Calculated properties

MnNBr in P$\bar{6}$m2, pressure: 2 GPa by DFT (LDA) (remark: not the ground state; doubtful: so small a gap may close between the k-points) => theoretical band gap 0.02 eV
RuCo$_4$ in I4/mmm, pressure: 3 GPa by DFT-PBE => net magnetic moment 1.16 μB per atom
PtMoS$_4$ in P2/m, pressure: 2 GPa by rev-vdW-DF2 => volume 17.8 Å³ per atom
Fe$_6$PtGa in P4/mmm by DFT-PBE => theoretical band gap 0.00 eV
PbSi2N4 in P21/m by DFT (r2SCAN) => volume 12.9 Å³ per atom
Sb$_2$Te$_2$ClI in P3m1 by PET-OMAD-S+D3(BJ) (machine-learned potential) => shear modulus (Hill average) 14.34 GPa, Young's modulus (Hill average) 37.41 GPa, elastic constant C11 51.05 GPa, elastic constant C12 25.77 GPa, elastic constant C13 22.92 GPa, elastic constant C33 43.23 GPa
SrTiO$_3$ in R3m by DFT (r2SCAN) (remark: doubtful) => hole mass (harmonic mean over directions) 1.151 m_e
Ag2IBr in P4/nmm by HSE06@PBE => theoretical smallest direct gap 3.321 eV
LaCu$_2$ in P6/mmm by DFT (LDA) => density of states within about 0.2 eV of the Fermi level 0.617 states/eV per atom
NbZr$_2$GeO$_8$ in P$\bar{4}$m2 by MACE-MPA-0 (machine-learned potential) (remark: without LO-TO splitting) => highest zone-center phonon frequency 658 cm⁻¹
ordered HfS$_{1.5}$Se$_{0.5}$ in P3m1 by r2SCAN+rVV10 (remark: doubtful: the gap is so narrow that the bands may be crossed or inverted) => theoretical smallest direct gap 1.089 eV
Ge in Ia-3, at 4 GPa by DFT (LDA) => density of states within about 0.2 eV of the Fermi level 0.189 states/eV per atom
Nb2PbS in Imm2 by revTPSS => density of states within about 0.2 eV of the Fermi level 0.701 states/eV per atom, mean Fermi velocity 2.751 10⁵ m/s
MgSiO$_3$ in R32 by DFT-PBE => elastic constant C33 438.7 GPa, elastic constant C44 119.0 GPa
L12 AuPd3 in Pm-3m by WC => volume 15.3 Å³ per atom
GeSe, sheet by DFT (r2SCAN) => theoretical band gap 1.32 eV
PbZnS$_2$ in R$\bar{3}$m by MACE-MPA-0 (machine-learned potential) (remark: without LO-TO splitting) => highest zone-center phonon frequency 258 cm⁻¹
VSe$_2$, two-dimensional crystal, uniaxial ε = -1% along the shortest lattice translation by PET-OMat-S (machine-learned potential) (remark: not the ground state) => energy relative to the unstrained cell 0.584 meV/atom, uniaxial stress, positive in tension -0.579 N/m
4H-SiC, -1.2% (0001) biaxial strain by Tersoff (force field) => volume 9.9 Å³ per atom [experiment: unstrained SiC (R3m): volume 10.33 Å³/atom (diffraction)]
alpha-KBH$_4$ in F$\bar{4}$3m, uniaxial strain ∥ [110]: -1% by GW (G0W0 from PBE) => theoretical smallest direct gap 9.610 eV
AlVC$_2$ in P3m1, +2% (0001) biaxial strain, out-of-plane dimension fixed by DFT (LDA) => theoretical band gap 0.00 eV
B2 NdCd, +2% (110) biaxial strain, out-of-plane dimension fixed by LAK => net magnetic moment 2.00 μB per atom
ScInO3 in R32, +3% biaxial strain in the (0001) plane by mBJ => theoretical band gap 4.41 eV
BaAl$_4$Si$_3$ in P4/mmm by DFT-PBE => formation energy -0.10 eV per atom
YInTe$_2$Cl$_2$, two-dimensional crystal, +4.8% in-plane biaxial strain by hybrid DFT (HSE06) (remark: doubtful) => electron affinity 3.77 eV
TaWNb$_2$P$_4$ in Amm2, in the TaWMo$_2$P$_4$ lattice by DFT (r2SCAN) => mean distance to the nearest neighbour 2.458 Å, mean distance from the Nb site to its 6 nearest neighbours 2.482 Å
Cd4TeS3 in P-43m, +2.4% uniaxial strain along [111] by DFT-PBE => hole mass (harmonic mean over directions) 0.234 m_e
GaAlNAs in P3m1 by DFT-PBEsol => density 4.674 g/cm³, mean distance to the nearest neighbour 2.060 Å, lattice constant a 3.565 Å, lattice constant c 5.990 Å, mean distance from the As site to its 4 nearest neighbours 2.375 Å
ordered Zr$_{0.25}$Hf$_{0.75}$Si in Pmmm by DFT-PBE => density of states within about 0.2 eV of the Fermi level 0.428 states/eV per atom
ZrCoP in F$\bar{4}$3m by SevenNet-0 (machine-learned potential) => shear modulus (Hill average) 43.09 GPa, Young's modulus (Hill average) 119.0 GPa, elastic constant C11 258.0 GPa, elastic constant C12 119.7 GPa, elastic constant C44 31.09 GPa, Poisson's ratio (Hill average) 0.380
In$_5$N$_2$P$_2$As in I$\bar{4}$m2 by DFT-PBEsol => formation energy 0.02 eV per atom
MoS in P6$_3$/mmc by DFT (LDA) => theoretical band gap 0.00 eV